With HSEsol, we obtain for the (110) surface of Ti4CoZn3 (P4/mmm) (10.7 Å film) (remark: doubtful) a workfunction of 4.13 eV.

With DFT-HSE06, we obtain for a (100) film of CaMgBi (about 9 Å thick (on the ordered crystal's own axes), with Ba for the outermost Ca) (remark: doubtful: this k-mesh is coarse for a metal) a workfunction of 3.08 eV.

Calculations on the Sc3Te2S2 (110) surface (C2/m, monoclinic) (10.7 Å slab) with MS-PBEl yield a workfunction of 4.06 eV.

With BLYP, we obtain for the YTaN2 (10-10) surface (R-3m, rhombohedral) (5.6 Å slab) a workfunction of 2.85 eV.

Calculations on the Hf4GaGeC2 (11-20) surface (P-6m2, hexagonal) (6.5 Å slab) with DFT-PBEsol yield a workfunction of 3.36 eV.

Calculations on the (110) surface of LaYNiCu (F-43m) (7.3 Å film) with DFT-PBEsol yield a workfunction of 3.02 eV.

Calculations on the SrRuGe3 (11-20) surface (P63/mmc, hexagonal) (9.2 Å slab) with rev-vdW-DF2 yield a workfunction of 4.21 eV.

With DFT-r2SCAN, we obtain for the Sc3FeGa3Sn2 (10-10) surface (P-62m, hexagonal) (6.0 Å slab) a workfunction of 4.09 eV.

Calculations on a (101)-oriented film of Th2Ge (around 12 angstroms thick, outermost germanium swapped out for gallium) with DFT-HSE06 yield a workfunction of 3.05 eV.

Calculations on the ScTiNi (001) surface (Pnma, orthorhombic) (3.7 Å slab) with DFT-HSE06 yield a workfunction of 2.71 eV.

With r²SCAN+SOC, we obtain for the Ti2Ga (001) surface (Cmcm, orthorhombic) (9.1 Å slab) a workfunction of 4.35 eV.

Calculations on the (110) surface of TiW (Cmme) (7.7 Å film) with DFT-PBEsol yield a workfunction of 3.94 eV.

Calculations on the V2W (10-10) surface (P63/mmc, hexagonal) (4.2 Å slab) with DFT-r2SCAN yield a workfunction of 4.36 eV.

In experiments on MoO2 (monoclinic distorted rutile, P21/c), the work function is 5.15 eV (VLEED). With DFT-PBEsol, we obtain for the rutile-type molybdenum dioxide (110) surface (3.5 Å slab) a workfunction of 5.68 eV.

Calculations on the (110) surface of Ti3In (Fm-3m) (9.3 Å film) with AM05 (remark: doubtful: the cells may differ in a second way, such as a distortion that only some of them made, so their differences needn't come from the stated change) yield a workfunction of 3.27 eV.

With DFT-HSE06, we obtain for the NbPtPd4 (100) surface (Cmmm, orthorhombic) (3.9 Å slab) a workfunction of 4.82 eV.

Calculations on the (100) surface of Fr2WOCl5 (I4mm) (7.1 Å film) with HISS yield a workfunction of 4.91 eV.

Calculations on a sheet of LuHCl with DFT-PBEsol yield a workfunction of 3.25 eV.

Calculations on the Nb4CrN5 (110) surface (I4/m, tetragonal) (9.7 Å slab) with DFT-PBEsol yield a workfunction of 3.43 eV.

With DFT-PBEsol, we obtain for a (0001)-oriented film of Zr2CuZn6 (about 11 Å thick, orientation given in the ordered crystal's axes, with magnesium in place of the outermost zinc) a workfunction of 3.96 eV.

Calculations on the TiIrZn2 (110) surface (F-43m, cubic) (8.6 Å slab) with r²SCAN+SOC (remark: doubtful: the cells may differ in a second way, such as a distortion that only some of them made, so their differences needn't come from the stated change) yield a workfunction of 4.38 eV.

With DFT-HSE06, we obtain for the VW2Si6 (110) surface (I4/mmm, tetragonal) (9.0 Å slab) a workfunction of 4.29 eV.

With DFT-HSE06, we obtain for the ScHfGe4 (010) surface (Amm2, orthorhombic) (7.6 Å slab) a workfunction of 4.49 eV.

Calculations on the Nb2Fe (100) surface (I4/mcm, tetragonal) (12.0 Å slab) with TASK yield a workfunction of 2.50 eV.

With DFT-PBEsol, we obtain for the Sc2TiZn6 (10-10) surface (P6/mmm, hexagonal) (6.4 Å slab) a workfunction of 4.25 eV.

Calculations on the Ba2Sr3Pd (100) surface (Immm, orthorhombic) (4.4 Å slab) with DFT-r2SCAN yield a workfunction of 2.48 eV.

With DFT-HSE06, we obtain for the Y2IrNi (010) surface (P21/m, monoclinic) (4.1 Å slab) a workfunction of 3.26 eV.

With DFT (LDA), we obtain for the (10-10) surface of BaCu2Si (P63/mmc) (10.7 Å film) a workfunction of 2.42 eV.

With optB86b-vdW, we obtain for the Ta4Ir (100) surface (I4/m, tetragonal) (10.7 Å slab) a workfunction of 4.04 eV.

With DFT-r2SCAN, we obtain for the Zr6Ga2Al (10-10) surface (P-62m, hexagonal) (19.5 Å slab) a workfunction of 3.65 eV.

Calculations on the Sc4ZrRh (110) surface (C2/m, monoclinic) (9.4 Å slab) with BEEF-vdW yield a workfunction of 3.18 eV.

With DFT-PBEsol, we obtain for a (110)-oriented film of SrCa4Mg (about 8 Å thick, orientation given in the ordered crystal's axes, with barium in place of the outermost calcium) a workfunction of 2.57 eV.